When a Si-on-P substitution in monoclinic RuSrP₂O₈ (C2/m, monoclinic) (1/6 substitution) is calculated with r2SCAN, the computed max. energy gap near EF is 0.855 eV and the computed electronic gap between occupied and empty levels is 0.000 eV.

We ran HSE06 on a neutral Li vacancy in LiBaP (P-6m2) (54-atom cell) and found that its computed max. energy gap near EF is 1.183 eV and its largest local magnetic moment (spin contribution) is 0.033 Bohr magnetons.

When an As-on-Ir substitution in cubic IrKCs₂Br₆ (Fm-3m, cubic) (1/4 substitution) is calculated with HSE06, the computed max. energy gap near EF is 3.026 eV and the computed electronic gap between occupied and empty levels is 3.026 eV.

When a La-on-K substitution in monoclinic NbKO₃ (Pm, monoclinic) (1/6 substitution) is calculated with HSE06, the computed max. energy gap near EF is 3.089 eV and the computed electronic gap between occupied and empty levels is 0.000 eV.

We ran HSE06 on the neutral F interstitial in trigonal Al₂Ga₃BAs₆ (P3m1, trigonal) (calculated in a cell of 48 atoms) (remark: doubtful: a missing or small moment may come from starting with too little spin, or none) and found that its computed max. energy gap near EF is 0.263 eV, its computed electronic gap between occupied and empty levels is 0.000 eV, its net spin magnetisation per cell is 0.000 Bohr magnetons and its largest local magnetic moment (spin contribution) is 0.000 Bohr magnetons.

When a neutral missing O atom (next to 1 Cd, 2 Mg and 3 Zn) in monoclinic Zn₂CdMgO₄ (P2/m, monoclinic) (calculated in a cell of 32 atoms) is calculated with r²SCAN+D4, the computed max. energy gap near EF is 1.562 eV and the computed electronic gap between occupied and empty levels is 1.562 eV.

When a Ti-on-Nb substitution in orthorhombic NbTa₂K₃O₉ (Cmmm, orthorhombic) (1/4 substitution) is calculated with PBEsol (remark: doubtful: the moment doesn't fit the electron count, so bands are partly filled on this k-mesh), the computed max. energy gap near EF is 1.947 eV and the computed electronic gap between occupied and empty levels is 0.000 eV.

When Cd substituting for In in AuCuIn2Te4 (I-42m) (1 in 8) is calculated with HSE06, the computed max. energy gap near EF is 0.470 eV and the computed electronic gap between occupied and empty levels is 0.000 eV.

We ran PBEsol on a neutral missing Ag atom in triclinic Hg₂AgI₅ (P1, triclinic) (calculated in a cell of 32 atoms) and found that its computed max. energy gap near EF is 1.347 eV and its computed electronic gap between occupied and empty levels is 0.000 eV.

We ran PBEsol0 on a neutral Nb vacancy (site 1 of 2) in MgGeNb2O8 (Cm) (36-atom cell) (remark: doubtful) and found that its computed max. energy gap near EF is 1.482 eV.

We ran HSE06 on a neutral Ga-on-As antisite defect (site 2 of 3) in monoclinic Ga₈P₃As₅ (P2, monoclinic) (calculated in a cell of 32 atoms) (remark: doubtful: a hybrid seldom loses a moment, so this one has probably kept a false state from its start) and found that its computed max. energy gap near EF is 1.186 eV, its computed electronic gap between occupied and empty levels is 0.000 eV, its net spin magnetisation per cell is 0.000 Bohr magnetons and its largest local magnetic moment (spin contribution) is 0.000 Bohr magnetons.

Experiment gives undoped BaMoO4 (scheelite, I41/a) an optical gap of 4.3 eV (powder, solid-state synthesis at 900 C, crystallite size 154 nm, UV-Vis absorption). We ran B3LYP on Cd substituting for Mo in scheelite-type BaMoO4 (I41/a) (1 in 4) and found that its computed max. energy gap near EF is 2.978 eV, its computed electronic gap between occupied and empty levels is 2.978 eV, its net spin magnetisation per cell is 4 Bohr magnetons and its largest local magnetic moment (spin contribution) is 0.878 Bohr magnetons.

Measurements on MgNa4Ge2Se6 (C2) find a band gap of 2.53 eV. When monoclinic MgNa₄Ge₂Se₆ (C2, monoclinic) is calculated with evGW0@r²SCAN, the computed max. energy gap near EF is 3.695 eV and the computed electronic gap between occupied and empty levels is 3.695 eV.

We ran r2SCAN on a neutral C-on-B antisite defect in orthorhombic MgB₂C₂ (Pnnm, orthorhombic) (calculated in a cell of 60 atoms) (remark: doubtful: the moment doesn't fit the electron count, so bands are partly filled on this k-mesh) and found that its computed max. energy gap near EF is 0.799 eV and its computed electronic gap between occupied and empty levels is 0.000 eV.

In experiments on GaS (3-layer polytype, R-3m), the band gap is 2.55 eV (film, room-temperature photoluminescence). When a Ge-on-Ga substitution in rhombohedral GaS (R-3m, rhombohedral) (1/14 substitution) is calculated with DD-RSH-CAM, the computed max. energy gap near EF is 1.396 eV, the computed electronic gap between occupied and empty levels is 0.855 eV, the net spin magnetisation per cell is 1 Bohr magnetons and the largest local magnetic moment (spin contribution) is 0.170 Bohr magnetons.

We ran HSE06 on a neutral missing Ga atom in rhombohedral Al₄Ga₃P₇ (R3, rhombohedral) (calculated in a cell of 28 atoms) and found that its computed max. energy gap near EF is 1.183 eV, its computed electronic gap between occupied and empty levels is 0.757 eV, its net spin magnetisation per cell is 3 Bohr magnetons and its largest local magnetic moment (spin contribution) is 0.401 Bohr magnetons.

We ran HSE06 on a N-on-O substitution in tetragonal LuSb₂O₄Cl (P4/mmm, tetragonal) (1/16 substitution) and found that its computed max. energy gap near EF is 1.397 eV and its computed electronic gap between occupied and empty levels is 0.000 eV.

We ran r²SCANh on a Cl-on-Se substitution in rhombohedral AgYOSe (R-3m, rhombohedral) (1/8 substitution) (remark: doubtful) and found that its computed max. energy gap near EF is 0.559 eV, its net spin magnetisation per cell is 0.500 Bohr magnetons and its largest local magnetic moment (spin contribution) is 0.051 Bohr magnetons.

We ran HSE06 on a Cl-on-S substitution (site 2 of 2) in monoclinic Cd₄S₃Se (C2/m, monoclinic) (1/12 substitution) and found that its computed max. energy gap near EF is 0.772 eV and its computed electronic gap between occupied and empty levels is 0.000 eV.

We ran HSE06 on a neutral missing Si atom in trigonal Cs₂SiH₆ (P-3m1, trigonal) (calculated in a cell of 54 atoms) and found that its computed max. energy gap near EF is 2.851 eV and its computed electronic gap between occupied and empty levels is 2.851 eV.

We ran PBEsol on triclinic NaH₄O₂I (P-1, triclinic) and found that its computed max. energy gap near EF is 3.793 eV and its computed electronic gap between occupied and empty levels is 3.793 eV.

We ran HSE06 on rhombohedral HgK₂Rb₂P₂ (R-3m, rhombohedral) and found that its computed max. energy gap near EF is 1.508 eV and its computed electronic gap between occupied and empty levels is 1.508 eV.

When a Si-on-B substitution (site 4 of 4) in trigonal AlB₂P₃ (P3m1, trigonal) (8.33% Si-doped) is calculated with HSE06, the computed max. energy gap near EF is 0.591 eV and the computed electronic gap between occupied and empty levels is 0.000 eV.

We ran HSE06 on As substituting for O in BaCu2O2 (I41/amd) (1 in 12) (remark: doubtful) and found that its computed max. energy gap near EF is 1.028 eV.